Task: estimate the HSE06 hybrid DFT result for CsSb4O6Cl (P6/mmm, No. 191).
Answer: calculated band gap 3.93 eV

Q: What does HSE06 hybrid DFT give for lithium metathioborate (LiBS2) (I-42d, No. 122)?
A: The calculated band gap is 3.38 eV.

Q: What does DFT (PBEsol) give for Li8Pb5 intermetallic (I4/mmm, No. 139)?
A: The calculated band gap is 0.00 eV.

Q: What does DD-RSH-CAM with spin-orbit coupling give for CsNa2BP2 (I4/mmm)?
A: The calculated band gap is 3.42 eV.

Q: What does r2SCAN meta-GGA give for NaGeCl3 (R3c, No. 161)?
A: The calculated band gap is 2.99 eV.

Task: estimate the r2SCAN meta-GGA result for RbLiTiO3 (rubidium lithium titanium oxide) (Cmcm, No. 63).
Answer: calculated band gap 3.88 eV

Q: What does HSE06 hybrid DFT give for Sr2Ti3O8 (strontium titanium oxide) (C2/m, No. 12)?
A: The calculated band gap is 4.49 eV.

Q: What does r2SCAN+rVV10 give for BaZrS3 (I4/mcm)?
A: The calculated band gap is 1.36 eV.
Experimentally, BaZrS3 (Pnma) has a band gap of 1.78 eV (powder, diffuse reflectance).

Task: estimate the HSE06+D3 result for ScMgAsSe (P4/mmm, No. 123).
Answer: calculated band gap 0.00 eV

Q: What does HSE06 hybrid DFT give for Cs2Se3S2 (P212121)?
A: The calculated band gap is 1.97 eV.

Q: What does HSE06 hybrid DFT give for NaAlSi2C3 (P6_3/mmc, No. 194)?
A: The calculated band gap is 2.95 eV.

Q: What does r2SCAN meta-GGA give for Sr2BeWN4 (strontium beryllium tungsten nitride) (I-4, No. 82)?
A: The calculated band gap is 2.92 eV.

Task: estimate the HSE06 hybrid DFT result for CsNb2HO5 (P4_1, No. 76).
Answer: calculated band gap 3.92 eV

Q: What does r2SCAN+rVV10 give for La2Ru2I (R-3m)?
A: The calculated band gap is 0.00 eV.

Q: What does HSE06 hybrid DFT give for yttrium trichloride (YCl3) (C2/m, No. 12)?
A: The calculated band gap is 5.92 eV.

Task: estimate the HSE06 hybrid DFT result for boron nitride (BN) (P-6m2, No. 187).
Answer: calculated band gap 5.72 eV
In experiments on it, the optical gap is 6.04 eV (deep-UV cryogenic micro-photoluminescence of the exciton).

Task: estimate the DD-r2SCANH with spin-orbit coupling result for Hg3OI (P-1, No. 2).
Answer: calculated band gap 2.03 eV

Q: What does HSE06 hybrid DFT give for Ga3SbP2 (Cc, No. 9)?
A: The calculated band gap is 1.66 eV.
As measured, Ga3SbP2 (alloy, F-43m) has a band gap of 1.65 eV (film).

Task: estimate the r2SCAN meta-GGA result for RbCd2 intermetallic (Fd-3m, No. 227).
Answer: calculated band gap 0.00 eV

Q: What does r2SCAN meta-GGA give for Na2AgP (sodium silver phosphide) (Cmcm, No. 63)?
A: The calculated band gap is 0.98 eV.

Q: What does HSE06 hybrid DFT give for AcBiO2Se (Cm, No. 8)?
A: The calculated band gap is 2.33 eV.

Task: estimate the HSE06 hybrid DFT result for Li3HS (Pm-3m).
Answer: calculated band gap 5.22 eV

Task: estimate the HSE06 hybrid DFT result for caesium thorate (Cs2ThO3) (P6_3/mcm, No. 193).
Answer: calculated band gap 3.72 eV

Task: estimate the HSE06 hybrid DFT result for Na2TlBi (Fm-3m).
Answer: calculated band gap 0.34 eV